[r²SCAN] CdHg₅Se₂Te₄ (Cm, No. 8), at 2 GPa: volume = 32 Å³/atom
[r²SCAN] Nb₂Mo₃ (R3̄m, No. 166): lowest zone-center optical phonon frequency (negative if imaginary) = 199.9 cm^-1
[evGW@r2SCAN] BaMoSe₄ (I4₁/a, No. 88): calculated minimum direct band gap = 2.052 eV
[GGA-PBEsol] A15 Mo₃Pt (Pm3̄n, No. 223): lattice parameter a = 4.956 Å, crystal density = 13.17 g cm⁻³, average nearest-neighbor distance = 2.551 Å, mean separation ⟨d⟩ between molybdenum and its 14 closest neighbors = 2.880 Å [experimental value: a = 4.989 Å (A15)]
[SCAN] InGa₂AlAs₄ (R3m, No. 160): E_f = -0.4 eV/atom
[r²SCAN] CsKScBiTe₄ (P2/m, No. 10): mean separation ⟨d⟩ between potassium and its 6 closest neighbors = 3.595 Å, mean separation ⟨d⟩ between cesium and its 6 closest neighbors = 3.757 Å
[GGA-PBEsol] Ba₂RuAlO₆ (Fm3̄m, No. 225) (remark: not the ground state): volume = 12 Å³/atom
[r²SCAN] Mg₇In (P6̄m2, No. 187) (remark: doubtful: the k-mesh, or the interpolation on it, may be too coarse): lattice parameter a = 6.390 Å, c lattice constant = 5.084 Å
[LAK] Zr₂PdCu₃In₂ (P4̄m2, No. 115): calculated E_g = 0.0 eV
[GGA-PBEsol] TaMoRhPt (Pmmm): polycrystalline transverse sound velocity = 3.065 km/s, Debye characteristic temperature from elastic data = 411.6 K
[GGA-PBEsol] AlLa2 (C2/c): mean distance between the aluminum site and the 12 closest atoms = 3.433 Å
[PET-MAD-S 1.6 (machine-learned potential)] ordered HgS₀.₂₅Se₀.₇₅ (P4̄m2, No. 115): lowest zone-center optical phonon frequency (negative if imaginary) = 18.95 cm^-1
[vdW-DF-cx] Ca3Mg2Cu2As4 (P-3m1): orientationally averaged effective hole mass (harmonic average) = 0.119 m0
[HSE] theta-aluminum(III) oxide, -1.5% uniaxial deformation along [010], cell otherwise fixed: calculated minimum direct band gap = 7.052 eV [experimental value: unstrained Al2O3 (α (corundum), R-3c): band gap 9.0 eV (approximate value)]
[HSE] cubic Na3Sb (Fm-3m), -1% uniaxial strain along [001]: volume = 26 Å³/atom [experimental value: unstrained Na3Sb (P63/mmc): volume 29.48 Å³/atom (diffraction)]
[B3LYP] TeSe₂ (C2, No. 5), -1.5% isotropic strain within the (010) plane: calculated E_g = 1.7 eV
[r2SCAN+D4] ordered K₁.₅Li₁.₅P (R3̄m, No. 166): static dielectric constant κ = 14
[r²SCAN] Cd2HgZnTe4 (R3m): orientationally averaged effective hole mass (harmonic average) = 0.145 m0
[GGA-PBEsol] BaLaAu₂Zn₂ (P3̄m1, No. 164) (remark: without LO-TO splitting): highest Γ-point phonon frequency = 159 cm^-1
[LDA] chromium(IV) oxide (Fm3̄m, No. 225), at the lattice parameters of WO₂: largest atomic spin magnetic moment = 2.113 Bohr magnetons
[r²SCAN] Sr₂SeS₂ (C2/m, No. 12): lowest zone-center optical phonon frequency (negative if imaginary) = 33.50 cm^-1, orientationally averaged electronic relative permittivity ε_r,∞ = 5.704, static refractive index n(0) averaged over directions = 2.388
[HSE12s] TaNbAu₃ (Cmcm, No. 63): calculated E_g = 0.0 eV
[HSE] Mn₂FeC₆As₆ (P3̄1m, No. 162): calculated E_g = 0.7 eV
[r2SCAN+D3(BJ)-ATM] Heusler ZrPd₂In: electronic density of states near the Fermi level (within about 0.2 eV) = 0.633 states/eV per atom, average v_F = 4.368 10⁵ m/s
[optB88-vdW] NbSiSb (P4/nmm, No. 129): lowest zone-center optical phonon frequency (negative if imaginary) = 96.61 cm^-1
[LDA] Cs₄Na₂PAs (P6̄m2, No. 187): calculated minimum direct band gap = 0.594 eV
[GGA-PBEsol] LaHf₂Ni (P4/mmm, No. 123): incompressibility = 84 GPa
[GGA-PBEsol] Ca2Sb2O7 (C2/m): lowest zone-center optical phonon frequency (negative if imaginary) = 81.38 cm^-1, orientationally averaged electronic relative permittivity ε_r,∞ = 3.400, static refractive index n(0) averaged over directions = 1.844
[GGA-PBEsol] magnesium germanium nitride (P6₃/mmc, No. 194), at the lattice parameters of FeGeN₂ (remark: without LO-TO splitting): highest Γ-point phonon frequency = 957 cm^-1
[N12] Ni₃PdC (Pm3̄m, No. 221): volume = 11 Å³/atom
[r²SCAN] SrCdO₂ (P4/mmm, No. 123), at the lattice parameters of SrCuO₂: average nearest-neighbor distance = 2.116 Å, mean distance between the cadmium site and the 4 closest atoms = 1.953 Å
[HSE] Cd7Sn (Fm-3m): E_f = 0.0 eV/atom